{"formula": "ordered In0.5Ga0.5Se", "sg": "P3m1", "case": "+1.5% (0001) biaxial strain, out-of-plane dimension fixed", "xc": "HSE06@PBE", "theoretical minimum direct band gap [eV]": 0.915}
{"formula": "PdIrGe", "sg": "P4/nmm", "xc": "SevenNet-l3i5 (machine-learned potential)", "volume [Å³ per atom]": 16.2}
{"formula": "HgAsNI2", "sg": "Amm2", "xc": "rev-vdW-DF2", "volume [Å³ per atom]": 32.4}
{"formula": "Cu2FCl", "sg": "P4/mmm", "xc": "PBE+D3(BJ)", "remark": "doubtful", "DOS near E_F (about ±0.2 eV) [states/eV per atom]": 0.107}
{"formula": "YScTa2O8", "sg": "P2", "case": "+0.8% biaxial strain in the (001) plane", "xc": "PBEsol", "strain energy [meV atom⁻¹]": 1.043, "mean in-plane stress σ_∥ (positive = tensile) [GPa]": 2.015}
{"formula": "NaBiO2", "sg": "R-3m", "xc": "PBEsol", "remark": "doubtful: it includes the strain energy of another functional's geometry", "formation energy from the elements [eV atom⁻¹]": -1.16}
{"formula": "MoSTe", "sg": "R3m", "case": "+3.6% biaxial strain in the (0001) plane", "xc": "HSE06@PBE", "theoretical minimum direct band gap [eV]": 1.709}
{"formula": "ordered Mg0.5Zn0.5O", "sg": "P3m1", "case": "-1.6% uniaxial deformation along [0001]", "xc": "PBE", "strain energy [meV atom⁻¹]": 1.192, "stress along the uniaxial loading direction (positive for tension) [GPa]": -1.756}
{"formula": "MgGd2Ni2", "sg": "P4/mbm", "xc": "PBE+U", "cell parameter a [Å]": 7.396, "cell length c [Å]": 3.804, "observed": "a = 7.438, c = 3.753 Å (single crystal, single-crystal X-ray diffraction)"}
{"formula": "ordered CoGe0.25Si0.75", "sg": "Pm", "xc": "r2SCAN+rVV10", "DOS near E_F (about ±0.2 eV) [states/eV per atom]": 0.264, "DOS spin polarization near E_F [%]": 1.36, "maximum spin magnetic moment on a single atom [μ_B]": 0.577}
{"formula": "Al5InWO12", "sg": "P1", "xc": "PBE", "volume [Å³ per atom]": 10.0}
{"formula": "MgLu2TiO6", "sg": "P4/mmm", "xc": "r2SCAN", "remark": "doubtful", "average electron effective mass [m_e]": 0.60}
{"formula": "ordered LaSe0.75S0.25", "sg": "Pm-3m", "case": "in the Lu4Se3S lattice", "xc": "PBE", "DOS near E_F (about ±0.2 eV) [states/eV per atom]": 0.444, "G_VRH [GPa]": 47.31, "VRH Young's modulus [GPa]": 131.1, "second-order elastic constant C11 [GPa]": 482.3, "second-order elastic constant C12 [GPa]": 45.92, "second-order elastic constant C44 [GPa]": 3.27}
{"formula": "MnCr2Se4", "sg": "C2/m", "case": "in the MnCr2S4 lattice", "xc": "PBEsol", "magnetic moment [μB/atom]": 0.05}
{"formula": "La11Ni4In9", "sg": "Cmmm", "case": "+2.25% shear strain between [001] and [010]", "xc": "MACE-MPA-0 (machine-learned potential)", "strain energy [meV atom⁻¹]": 1.279, "shear stress τ [GPa]": 0.661}
{"formula": "GeSi4C7", "sg": "P-6", "case": "strained +2.25% in shear between [11-20] and [1-100]", "xc": "HSE06@PBE", "theoretical minimum direct band gap [eV]": 0.779}
{"formula": "GeBi2Te4", "sg": "R-3m", "case": "-1% (0001) biaxial strain", "xc": "rev-vdW-DF2", "remark": "doubtful", "average electron effective mass [m_e]": 0.12}
{"formula": "Cu", "sg": "Fm-3m", "xc": "CHGNet 0.3.0 (machine-learned potential)", "aggregate compressional wave velocity V_P [km s⁻¹]": 4.878, "transverse wave speed c_T in a polycrystalline solid [km s⁻¹]": 1.867, "Θ_D (elastic) [K]": 276.7, "observed": "longitudinal speed of sound = 4760 m/s (298 K, annealed), transverse speed of sound = 2325 m/s (293 K), Debye temperature = 310 K (fcc, X-ray diffraction)"}
{"formula": "NiAl2", "sg": "C2/m", "case": "-1.5% (001) biaxial strain", "xc": "PBEsol", "cell parameter a [Å]": 12.61, "b [Å]": 2.794, "cell length c [Å]": 4.495, "crystallographic density D_x [g/cc]": 4.801, "⟨d_NN⟩ [Å]": 2.455, "shortest Ni nearest-neighbour distance [Å]": 2.444}
{"formula": "YBiCr2O6", "sg": "R3", "case": "+1.2% (0001) biaxial strain", "xc": "BLYP", "maximum spin magnetic moment on a single atom [μ_B]": 2.802}
{"formula": "hieratite (K2SiF6)", "case": "+0.8% uniaxial deformation along [001]", "xc": "PBE", "crystallographic density D_x [g/cc]": 2.587, "⟨d_NN⟩ [Å]": 1.990, "shortest Si nearest-neighbour distance [Å]": 1.720, "first-shell Si bond distance (max.) [Å]": 1.722, "average transverse strain [%]": -0.244, "observed": "unstrained K2SiF6 (hieratite, Fm-3m): density = 2.668 g/cm³ (calculated from unit cell, X-ray)"}
{"formula": "Cu2AgF4", "sg": "Cmmm", "xc": "SevenNet-0 (machine-learned potential)", "remark": "without LO-TO splitting", "highest phonon wavenumber at q = 0 (without LO–TO splitting) [1/cm]": 490}
{"formula": "AlGaN2", "sg": "P4/mmm", "case": "+1% uniaxial strain along [110]", "xc": "PBEsol", "remark": "without LO-TO splitting", "highest phonon wavenumber at q = 0 (without LO–TO splitting) [1/cm]": 645}
{"formula": "B1 RbF", "xc": "RPBE", "theoretical bandgap [eV]": 5.49, "observed": "band gap = 10.3 eV (rock salt, mostly low-temperature values)"}
{"formula": "moschelite (HgI)", "xc": "rev-vdW-DF2", "formation energy from the elements [eV atom⁻¹]": -0.46, "observed": "formation enthalpy = -121.3 kJ/mol for Hg2I2 (298 K)"}
{"formula": "α′-CoFe", "case": "-2% (001) biaxial strain", "xc": "MEAM (force field)", "strain energy [meV atom⁻¹]": 3.911, "mean in-plane stress σ_∥ (positive = tensile) [GPa]": -2.476}
{"formula": "HgCu2", "sg": "P-3m1", "xc": "PBEsol", "theoretical bandgap [eV]": 0.00}
{"formula": "cuprite Cu2O", "case": "+2.4% (110) biaxial strain", "xc": "PBE", "remark": "doubtful: the gap is so narrow that the bands may be inverted", "average electron effective mass [m_e]": 1.03, "observed": "unstrained Cu2O (Pn-3m): electron mass = 0.99 m_e"}
{"formula": "Y2Ni12As7", "sg": "P-6", "case": "+2% biaxial strain in the (0001) plane", "xc": "PBE", "DOS near E_F (about ±0.4 eV) [states/eV per atom]": 0.635, "strain energy [meV atom⁻¹]": 7.368, "mean in-plane stress σ_∥ (positive = tensile) [GPa]": 3.964}
{"formula": "K2MnFeF8", "sg": "P21/c", "xc": "PBE+U", "magnetic moment [μB/atom]": 0.08}
{"formula": "AgAl", "sg": "R-3m", "xc": "EAM (force field)", "remark": "doubtful: it relaxed to a cell whose proportions differ from the given one's by over 8%", "volume [Å³ per atom]": 16.6}
{"formula": "Cs4As3Cl3", "sg": "Cm", "case": "+1% (001) biaxial strain", "xc": "r2SCAN", "cell parameter a [Å]": 10.45, "b [Å]": 9.111, "cell length c [Å]": 9.497, "crystallographic density D_x [g/cc]": 3.348, "⟨d_NN⟩ [Å]": 3.069, "shortest Cl nearest-neighbour distance [Å]": 3.307}